Computed values

tetragonal In2AlNSb2 (I-4m2, #119) was studied in PET-MAD-S 1.6 (machine-learned potential), where its lowest optical phonon at the zone centre (negative if imaginary) equals 45.45 cm⁻¹.
Within GGA-PBEsol, cubic NiCu2Al (F-43m, #216) (at 1.5 GPa) is found to have a lowest optical phonon at the zone centre (negative if imaginary) of 177.5 cm⁻¹.
cubic Mo3Si (Fm-3m, #225) (using the Fe3Si cell parameters) was studied in r²SCAN, where its lowest optical phonon at the zone centre (negative if imaginary) equals 332.7 cm⁻¹.
Within PET-OMat-S+D3(BJ) (machine-learned potential), monoclinic Ga3Se2S (Cm, #8) is found to have a lowest optical phonon at the zone centre (negative if imaginary) of 56.08 cm⁻¹.
VIn3O6 (R3) was studied in PET-OMat-S (machine-learned potential), where its lowest optical phonon at the zone centre (negative if imaginary) equals 125.0 cm⁻¹.
Mg2SnO4 (P-3m1) was studied in MACE-MPA-0 (machine-learned potential), where its lowest optical phonon at the zone centre (negative if imaginary) equals -62.95 cm⁻¹.
tetragonal Sr2TiPbO6 (P4/mmm, #123) was studied in GGA-PBEsol, where its lowest optical phonon at the zone centre (negative if imaginary) equals -229.6 cm⁻¹.
Within PET-OMat-S (machine-learned potential), orthorhombic HfZr2Ni3 (Amm2, #38) is found to have a lowest optical phonon at the zone centre (negative if imaginary) of 70.25 cm⁻¹.
Within GGA-PBE, tetragonal NaBiTe2 (P4/mmm, #123) is found to have a lowest optical phonon at the zone centre (negative if imaginary) of -94.26 cm⁻¹.
Within MACE-MPA-0 (machine-learned potential), Ba4Zr3SnO12 (P4/mmm) is found to have a lowest optical phonon at the zone centre (negative if imaginary) of 55.93 cm⁻¹.
Within DFT-LDA, chalcopyrite CuInSe2 is found to have a lowest optical phonon at the zone centre (negative if imaginary) of 58.05 cm⁻¹.
Within r²SCAN, rhombohedral ordered AlP0.5Sb0.5 (R3m, #160) is found to have a lowest optical phonon at the zone centre (negative if imaginary) of 79.03 cm⁻¹.
Within GFN1-xTB (tight binding), trigonal ordered Ga0.75Al0.25N (P3m1, #156) is found to have a lowest optical phonon at the zone centre (negative if imaginary) of 72.44 cm⁻¹.
CsCl-type CsBr (biaxially strained by -1.2% in the (110) plane) was studied in GGA-PBEsol, where its lowest optical phonon at the zone centre (negative if imaginary) equals 67.89 cm⁻¹ and its mean electronic relative permittivity equals 3.217. Experimentally, unstrained CsBr (Pm-3m) has an electronic permittivity of 2.8.
Within MACE-MPA-0 (machine-learned potential), NbSnO4 (P2/c) is found to have a lowest optical phonon at the zone centre (negative if imaginary) of -195.0 cm⁻¹.
Within SevenNet-0+D3(BJ) (machine-learned potential), tetragonal Ba2PbHfO6 (P4/mmm, #123) is found to have a lowest optical phonon at the zone centre (negative if imaginary) of 73.80 cm⁻¹.
Within MACE-MPA-0 (machine-learned potential), rhombohedral AgNa3O2 (R-3m, #166) is found to have a lowest optical phonon at the zone centre (negative if imaginary) of -78.39 cm⁻¹.
t-HfO2 (shear strain of +1.5% between the [100] and [001] directions) was studied in GGA-PBE, where its lowest optical phonon at the zone centre (negative if imaginary) equals 44.59 cm⁻¹.
Within GGA-PBEsol, rhombohedral perovskite LaAlO3 (biaxially strained by +1% in the (11-20) plane) is found to have a lowest optical phonon at the zone centre (negative if imaginary) of -44.38 cm⁻¹, a mean electronic relative permittivity of 4.755 and a long-wavelength refractive index (mean over directions) of 2.181. Experiment gives unstrained LaAlO3 (R-3c) a refractive index of 2 (single crystal, at 611 nm). Experiment gives unstrained LaAlO3 (perovskite, R-3c) an electronic permittivity of 4.51 (single crystal, FTIR reflectivity with factorized TO-LO fit).
trigonal GaAlBN3 (P3m1, #156) (at 10 GPa) was studied in PET-MAD-S 1.6 (machine-learned potential), where its lowest optical phonon at the zone centre (negative if imaginary) equals 147.5 cm⁻¹.
Within PET-OMAD-S (machine-learned potential), cubic Sr3Cd (Fm-3m, #225) is found to have a lowest optical phonon at the zone centre (negative if imaginary) of 43.84 cm⁻¹.
rhombohedral ordered Ga0.5Al0.5Sb (R3m, #160) ((0001) in-plane biaxial strain of +1.5%, no out-of-plane cell relaxation) was studied in GGA-PBE, where its lowest optical phonon at the zone centre (negative if imaginary) equals 46.82 cm⁻¹.
orthorhombic Ti3MoSi4 (Pmmm, #47) was studied in GGA-PBEsol, where its lowest optical phonon at the zone centre (negative if imaginary) equals 67.97 cm⁻¹.
Within GGA-PBEsol, Pd2ZnBi (Fm-3m) is found to have a lowest optical phonon at the zone centre (negative if imaginary) of 94.33 cm⁻¹.